ordered In0.25Al0.5Ga0.25As0.5Sb0.5 (#6), +1.5% biaxial strain parallel to (010) by hybrid DFT (HSE06) -> theoretical minimum vertical band gap 0.612 eV, energy difference ΔE with respect to the unstrained lattice 4.787 meV atom⁻¹, mean in-plane normal stress in the tension-positive convention 1.850 GPa
alpha-MgSO4, under 7.5 GPa by hybrid DFT (HSE06) -> theoretical minimum vertical band gap 8.486 eV
BeHgS2 (#8) by hybrid DFT (HSE06) -> theoretical minimum vertical band gap 2.084 eV
ordered In0.25Ga0.25Al0.5Sb (#25) by rev-vdW-DF2 -> theoretical minimum vertical band gap 0.458 eV
beta-ZrNBr by LDA (VWN) -> theoretical minimum vertical band gap 1.965 eV
BaAl2B2O7 (R32), on the lattice of BaSb2B2O7 by DD-PBE0 -> theoretical minimum vertical band gap 6.043 eV [lab value: unstrained BaAl2B2O7 (R32): optical gap 6.19 eV]
RbSbCl3F (#1) by hybrid DFT (HSE06) -> theoretical minimum vertical band gap 4.715 eV, polycrystalline shear modulus in the Voigt-Reuss-Hill approximation 2.97 GPa, Hill-averaged Young's modulus 7.98 GPa, Voigt-Reuss-Hill Poisson ratio ν_VRH 0.342, aggregate compressional wave velocity V_P 2.114 km s⁻¹, v_t (polycrystal) 1.035 km s⁻¹
Ba2TlNbO6 (#225) by DFT (r2SCAN) -> theoretical minimum vertical band gap 2.884 eV
SbNS2Cl6 (#71), under 1 GPa by DFT (LDA) -> theoretical minimum vertical band gap 1.403 eV
ordered In0.75Ga0.25P0.5Sb0.5 (#8), under 3 GPa by HSEsol -> theoretical minimum vertical band gap 0.436 eV
TlCu3O2 (#3) by hybrid DFT (HSE06) -> theoretical minimum vertical band gap 0.836 eV
SrTiF6 (#166), -0.75% biaxial strain parallel to (0001) by WC -> theoretical minimum vertical band gap 4.508 eV
SrCu2SiSSe3 (P1) by GW (G₀W₀@r2SCAN) -> theoretical minimum vertical band gap 2.018 eV
SnS2 (Pnnm) by hybrid DFT (HSE06) -> theoretical minimum vertical band gap 1.084 eV [lab value: SnS2 (CdI2 type, P-3m1): smallest direct gap 2.88 eV (single crystal, forbidden direct transitions, optical absorption)]
BiSBr (#11), -0.8% biaxial strain parallel to (100) by rVV10 -> theoretical minimum vertical band gap 1.505 eV [lab value: BiSBr (Pnma): smallest direct gap 2.03 eV (film, photothermal deflection spectroscopy)]
In3Al3P2Sb4 (P3m1) by B1WC -> theoretical minimum vertical band gap 0.376 eV
ordered In0.5Ga0.5S0.25Se0.75 (#6), -1% biaxial strain parallel to (001) by DD-r2SCANH -> theoretical minimum vertical band gap 2.054 eV
AlSiSe (#166) by hybrid DFT (HSE06) -> theoretical minimum vertical band gap 2.314 eV
ordered Hg0.5Cd0.5S0.5Se0.5 (#186) by hybrid DFT (HSE06) -> theoretical minimum vertical band gap 0.737 eV
ordered W0.5Mo0.5S1.5Se0.5 (#156), under uniaxial strain of +3.6% in the [0001] direction by GFN1-xTB (tight binding) (remark: doubtful: it relaxed to a cell whose proportions differ from the given one's by over 8%) -> theoretical minimum vertical band gap 0.672 eV
NbAsO5 (#85) by hybrid DFT (HSE06) -> theoretical minimum vertical band gap 5.060 eV
KAuO2 (#63), -1.5% biaxial strain parallel to (001) by optPBE-vdW -> theoretical minimum vertical band gap 1.718 eV
SrTa2S5O (#8), under uniaxial strain of +1% in the [001] direction by r2SCAN50 -> theoretical minimum vertical band gap 4.470 eV
MgTe (#216), +1.6% biaxial strain parallel to (001) by hybrid DFT (HSE06) -> theoretical minimum vertical band gap 3.141 eV [lab value: unstrained MgTe (zincblende, F-43m): band gap 3.4 eV (direct, low temperature)]
TaAlSeCl4 (#5), in the TaGaSeCl4 lattice by DD-r2SCANH -> theoretical minimum vertical band gap 2.050 eV
B3N2As (I-4m2), +1.5% uniaxial strain along [110] by DD-r2SCANH -> theoretical minimum vertical band gap 2.088 eV
InScGe2O7 (#5) by r2SCANh -> theoretical minimum vertical band gap 4.540 eV
LiY2AuO2Te2 (#115) by DFT (LDA) -> theoretical minimum vertical band gap 1.364 eV
Pb2Hg3Te5 (I-4m2), on the lattice of Cd2Hg3Te5 by r2SCAN0 -> theoretical minimum vertical band gap 1.775 eV
InGa2BP4 (R3m), on the lattice of InGa2BAs4 by DFT (r2SCAN) -> theoretical minimum vertical band gap 0.269 eV
solid hydrogen peroxide (HO), +2.4% biaxial strain parallel to (110) by DD-r2SCANH -> theoretical minimum vertical band gap 10.60 eV
BaNiF6 (R-3m), +2% uniaxial strain along [1-100] by r2SCAN0 -> theoretical minimum vertical band gap 4.936 eV